Simulation summary

The (100) surface of spinel Ni2GeO4 was studied in r2SCAN+U, where its ionization potential equals 6.97 eV.
Within r2SCAN+rVV10, Ge3TeSe2 (space group P-3m1, trigonal) is found to have a shear modulus of 20 GPa and a Young's modulus of 50 GPa.
InAsO3 (space group Pnma) was studied in r2SCAN, where its net magnetic moment equals 0.00 μB per atom.
Ba2InGaO5 (space group Imma) was studied in r2SCAN, where its computed band gap equals 2.11 eV.
V3O7(OH) (space group P21/m, monoclinic) was studied in HSE06, where its computed least direct gap equals 3.55 eV.
CuPdS2 (space group Pmna, orthorhombic) was studied in r2SCAN, where its density equals 5.30 g/cm³, its energy above competing phases equals 35 meV/atom, its cohesive energy equals 3.82 eV/atom and its states at Fermi level equals 0.29 per eV per atom.
Within r2SCAN, the (0001) surface of Ca3Si4 (space group P63/m) (remark: may be polar) is found to have a surface energy of 0.90 J/m².
Within PBEsol+DMFT at 600 K with a fixed double counting, CaMn4Al8 (space group I4/mmm, tetragonal) is found to have a magnetic ions' share of the states at the poorer edge of the gap by DMFT, taken as 0 if there is no gap or a wide band sets it of 0.00 % and a mean lasting moment of the Mn atoms by DMFT of 2.21 μB.
Within r2SCAN+rVV10, AgZn2AlTe4 (space group I-42m, tetragonal) is found to have a strongest infrared line of 306 cm⁻¹, a strength of the strongest infrared line of 483 km/mol per formula unit, a strength per volume of all the infrared lines of 5.98 km/mol per Å³, a share of the strongest infrared line in the strength of all of 35 % and a highest vibration at Γ, without the longitudinal shift of 316 cm⁻¹.
Within r2SCAN+rVV10, MgHgTe2 (space group R3m, rhombohedral) is found to have a shear modulus of 13 GPa and a Young's modulus of 35 GPa.
Within r2SCAN, quasi-harmonic to first order, BaCuSF (space group P4/nmm, tetragonal) is found to have a mean linear thermal expansion at 300 K by r2SCAN of 23.4 10⁻⁶/K, a mean Grüneisen parameter at 300 K by r2SCAN of 2.23, a thermal pressure coefficient at 300 K by r2SCAN of 4.55 MPa/K, a thermal expansion along a at 300 K by r2SCAN of 29.3 10⁻⁶/K, a thermal expansion along b at 300 K by r2SCAN of 29.3 10⁻⁶/K and a thermal expansion along c at 300 K by r2SCAN of 11.6 10⁻⁶/K.
BaSr7MnTi7O24 (space group R3m, rhombohedral) was studied in HSE06, where its computed band gap equals 3.31 eV.
crednerite (CuMnO2) was studied in DFT (HSE06), where its band gap of the HSE06 run from which G0W0 starts equals 2.05 eV.
Within r2SCAN, Rb2NaGaF6 (space group Fm-3m) is found to have a net magnetic moment of 0.00 μB per atom.
TeSe (space group P3121, trigonal) was studied in HSE06, where its computed least direct gap equals 0.73 eV. In experiments on Se0.5Te0.5 (alloy, P3121), the optical gap is 0.75 eV (approximate, nominal composition, optical absorption).
The (140) surface of Li2Nd3In4 (space group Amm2) was studied in r2SCAN, where its surface energy equals 1.00 J/m².
Within the RPA on the volume (on r2SCAN's orbitals), BiIn3Te2 (space group I4/mmm) is found to have a volume by the RPA of 29.68 Å³ per atom.
Fe5Ni4 (space group I4/mmm, tetragonal) was studied in r2SCAN, where its bulk modulus equals 192 GPa.
Within r2SCAN+rVV10, the (001) surface of ZnCr2F12 (space group P-1, triclinic) is found to have a surface energy of 0.14 J/m².
The (001) surface of AgTe5 (space group Cmcm, orthorhombic) was studied in r2SCAN+rVV10, where its surface energy equals 0.28 J/m².
Nb5Si3 (space group I4/mcm, tetragonal) was studied in r2SCAN, where its formation energy equals -0.74 eV per atom. Measurements on it find a formation enthalpy of -452.2 kJ/mol.
Within r2SCAN, RbTlO2 (space group R-3m) is found to have a shear modulus of 29 GPa and a Young's modulus of 77 GPa.
Sr2NiRh (space group R3m, rhombohedral) was studied in r2SCAN, where its formation energy equals -0.19 eV per atom.
Within PBEsol+DMFT at 600 K with a fixed double counting, Ti3TaN (space group Pm-3m, cubic) is found to have a magnetic ions' share of the states at the poorer edge of the gap by DMFT, taken as 0 if there is no gap or a wide band sets it of 0.00 %.
chalcopyrite CuBS2 was studied in HSE06, where its computed band gap equals 2.76 eV. Measurements on it find a band gap of 3.61 eV (powder, UV-Vis diffuse reflectance).
GaGeTe (space group R-3m) was studied in vdW-DF-cx, where its density equals 5.42 g/cm³, its energy above competing phases equals 2 meV/atom and its states at Fermi level equals 0.00 per eV per atom. Measurements on it find a density of 5.3 g/cm³ (rhombohedral, directly measured, below X-ray density).
LaNiP (space group P63/mmc, hexagonal) was studied in r2SCAN, where its volume equals 19.2 Å³ per atom.
Within r2SCAN, YAl3N4 (space group Cm, monoclinic) is found to have a bulk modulus of 168 GPa.
V3W2 (space group P42/mnm, tetragonal) was studied in r2SCAN, where its density equals 11.92 g/cm³, its energy above competing phases equals 71 meV/atom, its cohesive energy equals 5.99 eV/atom and its states at Fermi level equals 0.79 per eV per atom.
Within r2SCAN, Mn3GeO6 (space group R3) is found to have a density of 5.42 g/cm³, an energy above competing phases of 27 meV/atom and a cohesive energy of 5.04 eV/atom.
Within r2SCAN+rVV10, In2TeSe (space group P-6m2) is found to have a bulk modulus of 25 GPa.
Within r2SCAN, the (100) surface of LiP (space group P21/c) is found to have a surface energy of 0.29 J/m².